Simulation summary

According to LDA, Cs3 P1 (#225) (at 2 GPa) has a bulk elastic modulus of 30 GPa.

According to optB88-vdW, InAu3O2 (Pmma) (remark: doubtful: it relaxed to a cell whose proportions differ from the given one's by over 8%) has a mean atomic volume of 19.5 A^3/atom.

At the PBEsol level, Mg4PbSiO8 (F-43m) (remark: without LO-TO splitting) shows a highest Γ-point phonon frequency of 742 cm⁻¹.

In the lab, NiWO4 (P2/c) shows an ordered moment of 2.25 μB (for Ni, by neutron diffraction, on a single crystal). According to mBJ, nickel tungstate (#13) has a maximum site-projected spin moment of 1.797 μ_B.